1. Sn2HfTe3S2Se, sheet, both in-plane lattice constants changed by +0.5%: PET-MAD-S 1.6 (machine-learned potential) energy difference ΔE with respect to the unstrained lattice 0.458 meV atom⁻¹, average in-plane stress (tensile positive) 0.330 N/m
2. HT-clinoenstatite MgSiO3, -2% axial strain in the [010] direction: PBEsol volume 10.7 Å³/atom [lab value: unstrained MgSiO3 (Pbca): volume 10.42 Å³/atom (diffraction)]
3. CaCdPt5Zn5 (P3m1): MACE-MPA-0 (machine-learned potential) ΔEf -0.44 eV/atom
4. Ge7Si (Amm2, orthorhombic): PBE volume 23.5 Å³/atom
5. In3GaN4 (P3m1): GFN1-xTB (tight binding) volume 16.1 Å³/atom
6. Hf2Ti2NbN5 (Cm), -1% uniaxial strain along [001]: PBEsol volume 10.4 Å³/atom
7. Co3Si (P63/mmc), no spin: PBEsol DOS near EF (about ±0.2 eV) 1.073 states/eV per atom, total energy with respect to the ferromagnetically initialised solution -17.68 meV per Co atom
8. MgGeN2 (R-3m): GW (G0W0 from PBE) calculated E_gap 3.66 eV [lab value: MgGeN2 (Pna21): band gap 4.28 eV (film, optical transmittance)]
9. Sc4SiOCl4, sheet: r2SCAN DOS near EF (about ±0.2 eV) 0.299 states/eV per atom
10. TlPbI3 (Pm-3m): PBE ΔEf -0.65 eV/atom
11. copper lead zirconium telluride (Cu2PbZrTe4) (Pm, monoclinic): HSEsol calculated E_gap 0.27 eV
12. zinc-blende SiGe (F-43m, cubic): PW91 volume 22.3 Å³/atom
13. Al2GaBAs4 (Cm, monoclinic): LDA (remark: doubtful: it includes the strain energy of another functional's geometry) ΔEf -0.19 eV/atom
14. indium aluminum gallium oxide (In2AlGaO6) (Cm, monoclinic), ε_biax = +1.5% in the (100) plane: PET-OMat-S (machine-learned potential) volume 12.4 Å³/atom
15. intermetallic Fe6GaSn (P-6m2, hexagonal), in the ferromagnetic phase: PBEsol DOS near EF (about ±0.2 eV) 0.541 states/eV per atom, spin polarisation in the vicinity of the Fermi level -26.05 %, maximum spin magnetic moment on a single atom 2.164 Bohr magnetons
16. tantalum nickel silicide (TaNiSi2) (Pmm2, orthorhombic): PBE (remark: doubtful: it includes the strain energy of another functional's geometry) ΔEf -0.27 eV/atom
17. Al5P3As2 (Cm, monoclinic): PBE+D3(BJ) (remark: doubtful) electron effective mass 0.32 m0
18. lanthanum lutetium oxide (LaLuO3) (P3m1, trigonal): GW (G0W0 from PBE) (remark: doubtful) calculated direct gap Eg,dir 4.995 eV [lab value: LaLuO3 (Pnma): optical gap 5.6 eV (at an unstated temperature, on a single crystal)]
19. hafnium niobium nitride (Hf3NbN4) (R-3m, rhombohedral): PBE ΔEf -1.58 eV/atom
20. BiSnSbTe4, sheet: PBEsol electron affinity 4.35 eV
21. Zr2CSi (R-3m, rhombohedral): PBEsol DOS near EF (about ±0.2 eV) 0.346 states/eV per atom, ⟨vF⟩ 5.679 10⁵ m/s
22. bismuth iodide (BiI) (P6_3/mmc, hexagonal): PET-OMAD-S (machine-learned potential) (remark: doubtful: it includes the strain energy of another functional's geometry) relative total energy (C2/m phase taken as zero) 709.7 meV atom⁻¹
23. tungsten tantalum telluride (WTaTe4), sheet, both in-plane lattice constants changed by -1.5%: PBE DOS near EF (about ±0.2 eV) 0.251 states/eV per atom, average in-plane stress (tensile positive) -1.878 N/m
24. intermetallic In2Ag3Sn2 (C2/m, monoclinic), applied [100]–[010] shear of +2.25%: PW91 DOS near EF (about ±0.2 eV) 0.344 states/eV per atom, energy difference ΔE with respect to the unstrained lattice 0.077 meV atom⁻¹, shear stress τ 0.124 GPa